Experiment gives YMnO3 (hexagonal, P63cm) a density of 5.14 g/cm³ (single crystal). DFT (PBE) predicts that perovskite YMnO3 has a density of 5.54 g/cm³, an energy above competing phases of 23 meV/atom and a cohesive energy of 6.13 eV/atom.

r2SCAN meta-GGA gives Li2Mn2OS2 in #139 a density of 3.20 g/cm³, an energy above competing phases of 82 meV/atom and a cohesive energy of 4.05 eV/atom.

r2SCAN meta-GGA predicts that PbGeO3 in #221 has a formation energy of -1.5 eV/atom.

DFT (PBE) gives BaCO3 in P213 a magnetic moment of 0.0 μB/atom.

When LiF (Fm-3m) is measured, the formation enthalpy is -616 kJ/mol (298 K). HSE06 hybrid DFT predicts that LiF in P63/mmc has a formation energy of -3.0 eV/atom.

In the lab, TiS (rhombohedral, high temperature form) shows a density of 4.5 g/cm³. DFT (PBE) gives TiS in R-3m a density of 4.35 g/cm³, an energy above competing phases of 137 meV/atom, a cohesive energy of 5.52 eV/atom and a states at Fermi level of 0.86 per eV per atom.

HSE06 hybrid DFT gives RbTl4Br5 in #71 a calculated least direct gap of 3.23 eV and a calculated band gap with spin-orbit coupling of 2.96 eV.

DFT (PBE) gives Er2RhPt in #123 a volume of 20 Å³/atom.

r2SCAN meta-GGA predicts that TiNb2Zn in #131 has a density of 7.42 g/cm³, an energy above competing phases of 71 meV/atom, a cohesive energy of 4.81 eV/atom and a states at Fermi level of 1.11 per eV per atom.

In the lab, VO2 (P21/c) shows a volume of 9.84 Å³/atom (diffraction). r2SCAN meta-GGA gives VO2 in #14 a volume of 11 Å³/atom.

r2SCAN meta-GGA predicts that Zr4NiAl3 in #38 (nonmagnetic calculation) has a volume of 19 Å³/atom.

r2SCAN meta-GGA predicts that Gd2AgO4 in #64 (remark: the crystal is unstable) has an energy to give off O2 of 0.72 eV per molecule.